DFT results

formula  space group  system  method  remark  result  experiment
dissociative attachment process e + SbF₂Cl → Cl + SbF₂⁻ in the gas phase  -  -  CCSD(T)//ωB97X-D3(BJ)  not checked against measurements  thermochemical threshold at 0 K 2.22 eV  -
pair of adjacent Se vacancies in the same atomic plane of a freestanding 2H-WSe₂ monolayer  -  -  rev-vdW-DF2  not checked against measurements  ΔE_f (q = 0, solid Se reference) 5.32 eV; formation energy in charge state 0 with the chemical potentials at the W-rich limit 3.84 eV; formation energy in charge state 0 with the chemical potentials at the Se-rich limit 5.32 eV  -
isolated neutral Cr–Sn atom pair  -  most stable electronic state found within the spin-unrestricted approach  scalar-relativistic LDA  unlike r2SCAN's  difference between the numbers of majority- and minority-spin electrons at 1.3 Å 2; difference between the numbers of majority- and minority-spin electrons at 1.4 Å 2  -
monoclinic HfO₂, space group P21/c, with Gd on 3.12% and Nb on 3.12% of cation sites  -  stress-free, Hf₃₀GdNbO₆₄ SQS supercell, one configuration  DFT-HSE06  not checked against measurements  shortest lattice parameter of the pseudocubic cell 5.135 angstrom; length of the middle pseudocubic axis 5.181 angstrom; longest pseudocubic lattice parameter 5.310 angstrom  -
Hf₀.₅Zr₀.₅O₂:Gd (Pca2₁, 18.8% cation-site substitution, 4.69% of O sites vacant for charge balance)  -  zero stress, single Hf₁₃Zr₁₃Gd₆O₆₁ SQS, homogeneous polarization switching via the tetragonal phase  HSE06 on r2SCAN+rVV10 geometries  not checked against measurements; the polar phase is strongly distorted; a more distorted form of the stress-free polar phase is lower; the tetragonal structure is distorted; the reversed state isn't stable  energy barrier to attain the tetragonal phase 5.2 meV per formula unit  -
amorphous phase of InGaZnO₄ (270 K/ps quench)  -  Zn atom (bonded to 4 O at 1.93 to 2.09 Å), undefected host, quenched structure no. 8  LAK on r2SCAN geometries  such values missed their lab check; a learned potential made the glass  ⁶⁷Zn quadrupolar coupling constant C_Q 26.9 MHz  -
step NH(ad) + O(ad) → OH(ad) + N(ad) on the Ni termination of δ-Ni₂Si(100) in the b < a < c cell setting  -  -  rev-vdW-DF2  this method missed its lab check  activation energy E_a (reference: reactants adsorbed separately) 0.71 eV  -
the reaction Mo(N(CH3)2)3(NH2)* → Mo(N(CH3)2)3(NH)* + H* on Mo/N-terminated β-Mo2N(001)  -  -  RPBE//rev-vdW-DF2  this method puts whole depositions too far uphill  ΔE of reaction with adsorbates at infinite separation -0.41 eV  -
amorphous-phase Ga₂O₃  -  Ga atom (bonded to 4 O; 3.50 Å from the defect) at an O vacancy holding one H (charge -1; as H on metal; the missing O was bonded to 3 Ga; nearest metals Ga at 1.6 Å, Ga at 1.9 Å, Ga at 2.4 Å, Ga at 3.2 Å and Ga at 3.5 Å)  DFT-r2SCAN  not checked against measurements; a learned potential made the glass; metals trap two of the electrons, and in HSE06 such forms are almost never as stable as charge +1; without the cell's charged background, about 0.2 eV higher per unit of positive charge; with the core hole its sign may differ  ΔE_B(Ga 1s, initial state) with respect to the pristine-film Ga average -0.41 eV; initial-state Ga 1s core-level shift (CLS) from the same atom's binding energy in the pristine structure -0.09 eV  -
gas-phase dissociative electron attachment e⁻ + Si(iBu)Cl3 → Si(iBu)Cl2⁻ + Cl  -  -  PBE0-D3(BJ)//ωB97X-D3(BJ)  not checked against measurements  thermochemical threshold at 0 K 2.58 eV  -
H interstitial near the interfaces of a Hf₀.₅Zr₀.₅O₂/SiO₂/Si(001) gate stack  -  1.0 Å into the Si from interface 1, the upper (001) face of Si against SiO2, bonded to 2 Si at charge +1, bonded to 1 Si at charge -1, Fermi level at the VBM of Si, against H2 molecules  HISS  one site in one model; not converged with the cell's size; its depth differs with its charge; not checked against measurements  defect formation energy in charge state -1 2.27 eV  -
amorphous gallium zinc oxide with an atomic Ga:Zn ratio of 1:1  -  O atom (bonded to 2 Ga and 1 Zn at 1.80 to 1.93 Å), undefected host, quenched structure no. 1  LAK on r2SCAN geometries  such values missed their lab check; a learned potential made the glass  C_Q (e²qQ/h) of ¹⁷O 5.23 MHz  -
OH-terminated amorphous HfO₂ (6.7 OH nm⁻²)  -  reaction O-H* + Ru(EtCp)2 → O-Ru(EtCp)* + EtCpH (Ru(EtCp)2 = bis(ethylcyclopentadienyl)ruthenium) at a full inhibitor layer of acetylacetone (enol) (bound by Hacac + OH* → C5H7O2* + H2O; 3.3 per nm²), at a gas pressure of 10 Pa, in a 1.19 nm² simulation cell  transition-state theory on optB88-vdW//r2SCAN+rVV10  not checked against measurements; a higher saddle may lie on the way; a surface atom is drawn up, over an unknown barrier; an unconfirmed saddle; crowded by its periodic images; one patch of a glass that a learned potential made; with estimated vibrations  log10 of the net rate per site in s⁻¹ at 150 °C, ignoring competing reactions -38.3; log10 of the net rate per site in s⁻¹ at 250 °C, ignoring competing reactions -31.0; log10 of the net rate per site in s⁻¹ at 350 °C, ignoring competing reactions -26.3  -
ZnO(10-10) (wurtzite, P6_3mc, bare surface)  -  reaction Zn* + iPrOH(g) → Zn(OiPr)* + H* (on O) at a top Zn atom (originally bonded to 3 O), simulation cell with a 1.34 nm² cross-section parallel to the surface  rev-vdW-DF2//r2SCAN+rVV10  not checked against measurements  energy of reaction for ligand uptake -1.31 eV  -
In–O bond cleavage by F⁻ in the indium silicate cluster model In(OH)₂(H₂O)-OSi(OH)₃ in aqueous solution  -  3 additional explicit waters, etchant concentration 1 mol/L, via initial coordination of the entering group to the metal  LC-ωPBE-D3(BJ)/SMD//B3LYP-D4  this method missed its lab check; the metal has fewer neighbors than in many solids, so may react far more easily than its film; the metal may hold too few waters; ωB97M-V's barriers on metals are below measured ones; forms with a further bridge, which can be much lower, were left out  overall free-energy barrier ΔG‡ (25 °C, largest climb from the reactants or any earlier minimum) 31.2 kJ/mol; log10(k_Eyring/s⁻¹) per bond at 25 °C with 1 mol/L etchant 7.3  -
scandium trialuminide (Al₃Sc)  Pm-3m  free-standing wire, 0.46 nm across and running along [111],, 7 atoms per unit cell, composition Al₅Sc₂  RPBE on rescaled r2SCAN geometries  partly reconstructed from the ideal cut; its moments gain little, and may vanish with more k-points  density of states at the Fermi level 0.752 states/(eV atom)  -
gas-phase dissociative ionization e⁻ + MoO2Cl(NEtMe) → MoO2(NEtMe) + Cl⁺ + 2 e⁻  -  -  r2SCAN-D4//ωB97X-D3(BJ)  not checked against measurements  thermochemical threshold at 0 K 17.49 eV  -
thermal ALD of Co on Co(0001) from Co2(CO)8, then NH3, then H2  -  doses: 10 Pa for 2 s then 100 Pa for 10 s then 100 Pa for 10 s, with 5 s purges  a mean-field microkinetic model on rev-vdW-DF2 (worse than guessing on published processes)  this model missed its lab check; may miss an oxide, with no Hubbard U; the model has no sink for the precursor's carbon, so any that stays limits growth; unlimited, CVD-like growth from an endless supply of gas, with solid C favoured  net Co deposition per ALD cycle at 100 °C 28 atoms/nm²; net Co deposition per ALD cycle at 200 °C 19000 atoms/nm²  -
aqueous species Sn(HO₂)(OH)₄(H₂O)⁻  -  octahedral, singlet, ligand bound by 1 O, protonated at O; ligand, in any protonation state: peroxide  ωB97M-V/SMD//B3LYP-D4 with no outer waters  -  Sn charge in Knizia's intrinsic atomic orbital scheme 1.92 e; IAO charge on the HO₂ ligand -0.70 e; mean IAO fragment charge per hydroxido ligand -0.59 e; net IAO charge on the coordinated water molecule 0.13 e; IAO partial charge of the most positively charged hydrogen atom 0.431 e  -
gaseous ReO2Me⁺  -  doublet, cation of: methyldioxorhenium  ωB97X-D3(BJ)  -  center-to-ligand Re-O separation 1.655 angstrom; Re–C interatomic distance 2.025 angstrom; ∠C–Re–O 108 degrees; θ(O–Re–O) 110 degrees  -
the gas-phase ion-pair formation e⁻ + SiH(OH)3 → Si(OH)3⁺ + H⁻ + e⁻  -  -  PBE0-D3(BJ)//ωB97X-D3(BJ)  not checked against measurements  thermochemical threshold at 0 K 10.13 eV  -
an O vacancy near the interface of amorphous Al2O3 on amorphous InGaZnO4  -  5.1 Å into the amorphous Al2O3 from interface 2  HISS  one site in one model; shallow levels aren't counted; includes a wider rearrangement of the stack; a lower structure may be missing  lowest-formation-energy charge state across the whole amorphous InGaZnO₄ band gap 2 e  -
H₃O⁺-mediated Si–C bond hydrolysis in Si(OSiH₃)₂(OH)–CH₃ (low-k SiCOH cluster model) in aqueous solution  -  1 M etchant, +3 explicit H2O, dissociative route  PBE0-D3(BJ)/SMD//B3LYP-D4  this method missed its lab check; probably too high, as the hydronium must stay beside the bond  Gibbs free energy of the reactant complex relative to the separated reactants at 25 °C 32.5 kJ/mol; Gibbs energy of the first transition state relative to the separated reactants (Si-C breaks and 3 H transfers, 25 °C) 185.7 kJ/mol; Gibbs energy of the first intermediate relative to the separated reactants (with the bond broken and nothing in its place, 25 °C) 175.6 kJ/mol; Gibbs energy of the second intermediate relative to the separated reactants (with the bond whole, 25 °C) 185.2 kJ/mol; ΔG_PC relative to isolated reactants (T = 25 °C) -42.7 kJ/mol  -
aqueous conversion of [Sb(HPO4)(OH)2(H2O)]⁻ (seesaw, singlet, ligand bound by 1 phosphoryl O, protonated at phosphoryl O) to [Sb(H2PO4)(OH)3]⁻ (seesaw, singlet, ligand bound by 1 phosphoryl O, protonated at phosphoryl O ×2)  -  balanced by liquid water; ligand, in any protonation state: phosphate  ωB97M-V/SMD//B3LYP-D4 with 12 explicit outer waters and a learned potential's vibrations  not checked against measurements; unsure by about 10 kJ/mol  standard free energy change ΔG° at 25 °C 9.0 kJ/mol  -
Cl/Cu(100) at a coverage of 1.0 atoms/nm²  -  recoil ejection of Cl from the surface, outward normal impulse on an outermost chlorine atom bound to the surface via 4 copper neighbors, 1.01 nm² simulation cell at 0 K  r2SCAN molecular dynamics  not checked against measurements  estimated outward kinetic energy E_k retained by the chlorine atom after ejection by a recoil of 5.344 eV 1.70 eV  -
4H-Ag  P63/mmc  -  DFT-r2SCAN  -  lattice parameter along the a axis 2.9008 angstrom; unit-cell edge length c 9.5038 angstrom  a = 2.886, c = 10 Å (diffraction)
the gas-phase insertion SiCl(CH3)3 + SiH2 → CH3Si(CH3)2SiH2Cl  -  -  ωB97X-D3(BJ)  -  entropy change from separated reactants to the transition state on the singlet potential energy surface at 298 K and 1 bar -159.6 J/(mol K); zero-point energy correction to the activation enthalpy from separated reactants (singlet pathway) 11.1 kJ/mol  -
Cu_4 cluster on OH/H-terminated Si(100)-(2×1) (one OH and one H per dimer, all OH on the same side of the dimer row)  -  most favorable adsorption geometry found, cluster unreacted with the surface  rev-vdW-DF2  the same calculation in r2SCAN+rVV10 missed its lab check; an atom lies within the surface; rests on an intact structure that is metastable against reacting with the surface; the flat form isn't level  energy per metal atom referenced to the bulk phase of the metal 1.17 eV; per-atom atomisation energy of the adsorbed cluster into gas-phase atoms, leaving the clean slab 2.43 eV; E_2 + E_2 − E_N (adsorbed clusters, N the total number of atoms) 0.82 eV  -
Ir(111), with a quarter layer of O in fcc hollows (2×2)  -  C atom (bonded to 3 H and N; C-N 1.45 Å; one of 4 alike) of intact adsorbed HfCp(NMe2)3, coverage 0.98 per nm²  r2SCAN ΔSCF on r2SCAN+rVV10 geometries  its lab check passed, but had no case like this; the hole is probably overscreened in this small cell; a charge-transfer final state, so the main line may lie higher  C 1s BE (vs. E_F, one-point calibration to experiment) 285.37 eV  -
bare RuAl(110)  -  surface Al atom (bonded to 6 Ru and 3 Al, and to Cl of the adsorbate; level with the adsorbate-free surface's top heavy atom; one of 2 alike) beside reacted GaCl3 (split into ClGa (on Ru) and 2 × Cl (on Al and Ru)), coverage 1.00 per nm²  r2SCAN on r2SCAN+rVV10 geometries  other products may be lower  Bader charge on Al in the ground state 1.89 e; Bader atomic charge q(Al) in the core-hole final state, hole charge counted 0.59 e; peak-to-peak variation of the initial-state aluminum 2p3/2 shift among like atoms 0.19 eV  -
gas-phase dissociation SiMe2(OtBu) → SiMe(OtBu) + CH3  -  -  ωB97M-V//ωB97X-D3(BJ)  not checked against measurements  bond dissociation energy (BDE) at 0 K 2.09 eV  -
gaseous SiF2(SH)⁺  -  singlet, cation of: difluoro(sulfanyl)silicon  ωB97X-D3(BJ)  -  Si partial atomic charge (Hirshfeld) 0.85 e; q_Hirshfeld per F atom -0.08 e; SH group Hirshfeld charge 0.32 e  -